DFT results

Compound, Space group, Case, observed, Method, Remark, Result
Hf3S4Se2, "P-3m1, no. 164", "biaxial ε_∥ = +2%, (0001) plane", -, GW (G0W0@PBE), -, theoretical minimum direct band gap 1.990 eV
Ni2BaPAs, "P4mm, no. 99", "collinear AFM, moments changing sign from one (001) plane to the next", -, rVV10, doubtful: it includes the strain energy of another functional's geometry, energy with respect to the ferromagnetically initialized state 1.81 meV per Ni atom
CoSO4, "Cmcm, no. 63", external pressure of 3 GPa, -, HSE, -, net magnetic moment μ 0.50 Bohr magnetons per atom
ordered Cd0.5Zn0.5Se, "P3m1, no. 156", -, -, GGA-PBEsol, -, unit cell dimension a 4.124 Å; cell parameter along the c axis 6.831 Å; mass density 5.542 g cm⁻³; average nearest-neighbor distance ⟨d_NN⟩ 2.491 Å; shortest Se nearest-neighbour distance 2.438 Å; maximum distance from Se to its first-shell neighbors 2.623 Å
AlBa2PSe6, "P4/mmm, no. 123", -, -, PET-OMat-S (machine-learned potential), -, ΔH_f -0.87 eV atom⁻¹
anti-K2NiF4-type Ca4P2O, -, at the lattice parameters of Ca4As2O, -, PET-OMat-S (machine-learned potential), -, polycrystalline shear modulus in the Voigt-Reuss-Hill approximation 39.58 GPa; modulus of elasticity (Hill average) 94.17 GPa; elastic stiffness constant C11 115.1 GPa; elastic stiffness constant C12 18.71 GPa; elastic stiffness constant C13 23.36 GPa; elastic stiffness constant C33 95.07 GPa
InSc2YN4, "P4mm, no. 99", "biaxial ε_∥ = -2.25%, (001) plane", -, r²SCAN, -, theoretical minimum direct band gap 0.802 eV
Al4GaHgSe8, "F-43m, no. 216", -, -, GGA-PBEsol, -, mass density 5.313 g cm⁻³; average nearest-neighbor distance ⟨d_NN⟩ 2.559 Å; unit cell dimension a 10.81 Å; avg. NN distance at the Ga site (4 neighbors) 2.559 Å
ordered WS1.5Se0.5, "P3m1, no. 156", -, -, optB88-vdW, doubtful: it includes the strain energy of another functional's geometry, ΔH_f -0.63 eV atom⁻¹
InPO4, "Pnma, no. 62", under uniaxial strain of +2.4% in the [010] direction, -, PET-OMAD-S (machine-learned potential), -, "energy relative to the unstrained structure 2.799 meV/atom; uniaxial stress (+ tensile, − compressive) 2.946 GPa"
TiZrPb2O6, "Pmm2, no. 25", "biaxial ε_∥ = +0.75%, (010) plane", -, GGA-PBEsol, -, mean atomic volume 13.7 Å³ per atom
Ba3CdF8, Pm-3m, -, -, PBE+D3(BJ), -, mean atomic volume 18.4 Å³ per atom
LiNaTe, "Pnma, no. 62", -, -, GGA-PBEsol, -, conduction-band effective mass 0.20 m_0
TiSiC2, "P3m1, no. 156", "biaxial ε_∥ = +1.2%, (0001) plane", -, GGA-PBE, doubtful, conduction-band effective mass 0.29 m_0
Cr2TeO6, "P42/mnm, no. 136", "biaxial ε_∥ = +0.75%, (001) plane", "unstrained Cr2TeO6 (P42/mnm): ordered moment 2.45 μB (powder, for Cr, 4.2 K, neutron diffraction)", LDA+U, not the ground state, maximum local spin moment 2.816 μB
Pt3FeCo4, "I4/mmm, no. 139", -, -, AM05, doubtful, DOS spin polarization near E_F -70.69 %
Ti2N2O, I4/mmm, -, -, r²SCAN, -, ΔH_f -2.21 eV atom⁻¹
Ti3NbO8, "Immm, no. 71", -, -, GGA-PBEsol, -, ΔH_f -3.03 eV atom⁻¹
ordered Mo0.25W0.75S2, "Imm2, no. 44", under uniaxial strain of -1.2% in the [001] direction, "Mo0.25W0.75S2 (alloy, P63/mmc): band gap 2.27 eV (1 layer, 300 K, scanning tunnelling spectroscopy)", vdW-DF-cx, -, theoretical minimum direct band gap 1.560 eV
As4S3Se3, -, sheet, -, PBE+D4, -, theoretical minimum direct band gap 1.091 eV
SnZrS2Se2, "Pm, no. 6", "biaxial ε_∥ = +1.2%, (100) plane", -, LDA, -, energy relative to the unstrained structure 2.628 meV/atom; average in-plane stress (tensile positive) 1.331 GPa
WMo3N4, C2/m, -2.4% biaxial strain in the (100) plane, -, PET-MAD-S 1.6 (machine-learned potential), -, energy relative to the unstrained structure 20.11 meV/atom; average in-plane stress (tensile positive) -14.24 GPa
AlGa2InO6, "R3, no. 146", "biaxial ε_∥ = -1.5%, (0001) plane", -, WC, doubtful, hole conductivity effective mass (directional harmonic mean) 1.421 m_0
alpha-rhombohedral B, -, under uniaxial strain of +3% in the [1-100] direction, "unstrained B (β-rhombohedral, R-3m): static permittivity 10.6 (DC)", GGA-PBEsol, -, static relative permittivity 9.7